{"compound": "Li2SnBr4Cl2", "space_group": "I4/mmm, no. 139", "method": "AM05", "computed band-gap energy [eV]": 1.3}
{"compound": "KNaCl2", "space_group": "R-3m", "method": "PBE", "E_form [eV/atom]": -1.9}
{"compound": "PbSiP2", "space_group": "P3m1", "system": "+1.6% biaxial strain in the (0001) plane", "method": "SevenNet-l3i5+D3(BJ) (machine-learned potential)", "ΔE vs. the undeformed cell [meV atom⁻¹]": 2.841, "avg. in-plane stress (+ = tension) [GPa]": 1.141}
{"compound": "TaMnNiAl", "space_group": "F-43m, no. 216", "system": "using the TaMnIrAl cell parameters", "method": "r2SCAN", "mean density of states in a window of roughly ±0.2 eV centred on EF [states/eV per atom]": 0.495, "average electron speed at the Fermi level [10⁵ m/s]": 3.037, "spin polarization near EF [%]": 58.70, "largest local magnetic moment (spin contribution) [μ_B]": 0.540}
{"compound": "SrPSe3", "space_group": "P21/c, no. 14", "system": "-0.75% equibiaxial strain in (001)", "method": "PET-MAD-S 1.6 (machine-learned potential)", "volume per atom [Å3/atom]": 27, "expt.": "unstrained SrPSe3 (P21/c): volume = 26.68 Å³/atom (diffraction)"}
{"compound": "ScInGa2O6", "space_group": "R3", "system": "+1.6% biaxial strain in the (0001) plane", "method": "PBEsol", "electron effective mass m* [m₀]": 0.28}
{"compound": "OsSnO", "space_group": "Pmn21, no. 31", "method": "PBEsol", "volumetric mass density [g/cm³]": 11.50, "average nearest-neighbor distance [Å]": 2.104, "length of lattice vector a [Å]": 2.885, "unit-cell edge length b [Å]": 5.135, "average distance from the O site to its 4 nearest neighbors [Å]": 2.267}
{"compound": "Bi2Te3 (bismuth(III) telluride)", "system": "2D slab", "method": "PBEsol", "length of lattice vector a [Å]": 4.346, "average nearest-neighbor distance [Å]": 3.080, "separation of the outermost nuclei along the surface normal [Å]": 7.506}
{"compound": "fluorite-type stannic oxide", "method": "PET-MAD-S 1.6 (machine-learned potential)", "volume per atom [Å3/atom]": 11, "expt.": "SnO2 (P42/mnm): volume = 11.92 Å³/atom (diffraction)"}
{"compound": "AgCu2Sn", "space_group": "Pmm2, no. 25", "system": "uniaxial [001] strain of -2.25%, laterally clamped", "method": "PET-OMat-S (machine-learned potential)", "ΔE vs. the undeformed cell [meV atom⁻¹]": 2.534, "tension-positive uniaxial stress [GPa]": -2.302}
{"compound": "rock-salt YN", "space_group": "Fm-3m", "method": "PBEsol", "bulk elastic modulus [GPa]": 171}
{"compound": "InBr (indium(I) bromide)", "space_group": "Cmcm, no. 63", "method": "LDA", "remark": "without LO-TO splitting", "highest Γ-point phonon frequency [cm-1]": 110}